Simulation summary

rhombohedral Ni$_2$ZrTiO$_6$ [R3]; evGW0@r2SCAN; calculated electronic band gap 4.51 eV
tetragonal Na$_2$Cd$_2$F$_4$BrCl [I4mm]; r2SCAN+D4; average electron effective mass 0.42 mₑ
CuAl3P2Te2 [P-4m2]; HISS (remark: doubtful); directional harmonic mean hole mass ⟨1/m$_h$*⟩⁻¹ 0.564 mₑ
cubic Mg$_3$AsCl$_3$ [Pm-3m]; N12 (remark: without LO-TO splitting); highest-frequency Γ mode without LO–TO splitting 278 cm⁻¹
tetragonal RbKCdS$_2$ [I-4m2]; TASK; average electron effective mass 0.40 mₑ
LiCu3TiTe4 [P-43m], +1.5% biaxial strain in the (111) plane; DFT-r2SCAN; calculated minimum direct band gap 1.518 eV
tetragonal copper(I) tetrabromoaluminate [I-4]; DD-RSH-CAM; calculated electronic band gap 6.21 eV; vs experiment: CuAlBr4 (P-42c): optical gap 4.39 eV (powder, diffuse reflectance onset)
tetragonal PtAg$_5$ [P4/mmm]; DFT-PBEsol; ρλ figure of merit for c-axis transport 12.26 10⁻¹⁶ Ω m²
CdMgPt2Al [I-4m2]; r2SCAN+SOC; E$_{form}$ -0.60 eV atom⁻¹
Ca3AlN [Pm-3m]; DFT (LDA); B$_0$ 56 GPa
rhombohedral Ni$_2$Co$_3$ [R-3m]; MACE-MPA-0 (machine-learned potential); G$_{VRH}$ 107.1 GPa; modulus of elasticity (Hill average) 274.6 GPa; elastic stiffness coefficient c$_{11}$ 375.2 GPa; elastic stiffness coefficient c$_{12}$ 139.4 GPa; elastic stiffness coefficient c$_{13}$ 114.2 GPa; elastic stiffness coefficient c$_{33}$ 397.8 GPa
tetragonal InB$_3$N$_4$ [P-4m2]; DFT (LDA) (remark: doubtful: it includes the strain energy of another functional's geometry); E$_{form}$ -0.82 eV atom⁻¹